Calculated properties

Task: estimate the PBEsol result for BaSr3Cl4Br4 (I4mm).
Answer: atomic volume 30.9 Å3/atom

Experimentally, V2MoO8 (Cmm2) has a volume of 13.18 Å³/atom (diffraction).
Task: estimate the HSE06 result for V2MoO8 (Cm) (remark: doubtful: it relaxed to a cell whose proportions differ from the given one's by over 8%).
Answer: atomic volume 14.2 Å3/atom

Task: estimate the PBEsol result for ordered CdSe0.6Te0.4 (R3m) (-0.75% uniaxial strain along [0001]) (remark: without LO-TO splitting).
Answer: highest optical phonon frequency at Γ 194 cm^-1

Q: What does HSE06 give for Na2SnTeO6 (R-3)?
A: The calculated E_g^dir is 2.852 eV.

Task: estimate the SevenNet-l3i5 (machine-learned potential) result for CaPtN (P4_2/mmc).
Answer: atomic volume 16.9 Å3/atom

Task: estimate the B1WC result for In5GaP4Sb2 (C222) (-0.5% uniaxial strain along [010]).
Answer: calculated band gap E_g 0.63 eV

Task: estimate the GFN1-xTB (tight binding) result for ordered Sn0.5Ge0.5 (P3m1) (+1.5% biaxial strain in the (11-20) plane).
Answer: E_strain 3.824 meV per atom and average in-plane stress (σ_xx + σ_yy)/2 (tensile > 0) 1.404 GPa

Task: estimate the N12 result for VMo6 (R-3m).
Answer: electronic density of states near the Fermi level (within about 0.2 eV) 0.545 states/eV per atom

Task: estimate the PET-MAD-S 1.6 (machine-learned potential) result for RaBi2O6 (P-31m).
Answer: bulk modulus K 69 GPa

Task: estimate the LAK result for LaPtSn (P-6m2).
Answer: calculated band gap E_g 0.00 eV

Task: estimate the HSE06 result for V2WTi2 (R-3m).
Answer: electronic density of states near the Fermi level (within about 0.2 eV) 1.012 states/eV per atom

Task: estimate the PET-OMat-S (machine-learned potential) result for TaIrGe (F-43m).
Answer: bulk modulus K 203 GPa

Q: What does r2SCAN give for TlHHfF6 (P1) (remark: doubtful: it includes the strain energy of another functional's geometry)?
A: The formation energy from the elements is -3.08 eV atom⁻¹.

Task: estimate the vdW-DF3-opt1 result for silver monofluoride (P6_3/mmc).
Answer: electronic density of states near the Fermi level (within about 0.2 eV) 0.338 states/eV per atom and mean magnitude of the group velocity on the Fermi surface 1.344 10⁵ m/s

Q: What does HISS give for Ag3SO4F (P-43m) (at 16 GPa)?
A: The calculated E_g^dir is 4.864 eV.

Q: What does PET-MAD-S 1.6 (machine-learned potential) give for Ca4AsS2Cl (I4/mmm)?
A: The bulk modulus K is 48 GPa.

Q: What does r2SCAN+rVV10 give for GeSc2Se4 (R3m)?
A: The lowest Γ-point phonon frequency excluding acoustic modes (imaginary reported as negative) is 29.43 cm^-1.

Task: estimate the rVV10 result for ordered Ti0.25Zr0.75S0.25Se1.75 (P3m1) (+0.5% biaxial strain in the (0001) plane).
Answer: E_strain 0.439 meV per atom and average in-plane stress (σ_xx + σ_yy)/2 (tensile > 0) 0.600 GPa

Task: estimate the MVS result for BaMn2P2 (P-3m1).
Answer: magnetization M 1.17 μ_B/atom

Task: estimate the r2SCAN result for LiCdBi (F-43m).
Answer: atomic volume 26.8 Å3/atom

Task: estimate the PBEsol result for Ga2SiTe (I-42d) (+2% uniaxial strain along [001], other dimensions held) (remark: doubtful).
Answer: total (electronic + ionic) dielectric constant 17.4

Task: estimate the r2SCAN+D4 result for ordered In0.25Al0.5Ga0.25As0.25Sb0.75 (Pm).
Answer: formation energy from the elements -0.27 eV atom⁻¹

Task: estimate the PBEsol result for NaAgTe (F-43m).
Answer: bulk modulus K 37 GPa

Task: estimate the OFR2 result for VIr2Zn (P4/mmm) (-2% biaxial strain in the (001) plane).
Answer: atomic volume 13.4 Å3/atom

Q: What does optB88-vdW give for ordered Sr0.5Ca0.5ZnCl4 (I-4)?
A: The formation energy from the elements is -2.07 eV atom⁻¹.

Q: What does PBEsol give for CsSrH2F (P4/mmm) (+1% biaxial strain in the (001) plane)?
A: The atomic volume is 22.2 Å3/atom.

Q: What does r2SCAN give for ordered In1.5Al0.5SbTe3 (C2/m)?
A: The Hill shear modulus is 19.46 GPa, the E_VRH is 48.63 GPa, the highest Γ-point phonon frequency of the simulation cell is 189.1 cm^-1, the energy relative to the composition-weighted average of InSbTe2 and InAlTe2 in their R-3m forms is 11.51 meV per atom, the Poisson's ratio (Voigt–Reuss–Hill average) is 0.249 and the speed of sound (longitudinal, polycrystalline) is 3.077 km/s.

Q: What does r2SCAN give for TiAuAl (F-43m)?
A: The m_e* is 0.73 mₑ.

Q: What does r2SCAN+D3(BJ) give for V3S2Se4 (P-3m1)?
A: The magnetization M is 0.35 μ_B/atom.

Q: What does PBEsol give for La6CoO12 (R-3)?
A: The Hill shear modulus is 40.61 GPa, the E_VRH is 110.0 GPa, the C11 is 183.4 GPa, the C12 is 110.9 GPa, the C13 is 87.34 GPa and the C33 is 193.7 GPa.

Q: What does PBEsol give for Cs5AuSOSe (P4mm)?
A: The atomic volume is 42.1 Å3/atom.

Q: What does PBEsol give for LiZnAsO4 (I-4) (remark: without LO-TO splitting)?
A: The highest optical phonon frequency at Γ is 789 cm^-1.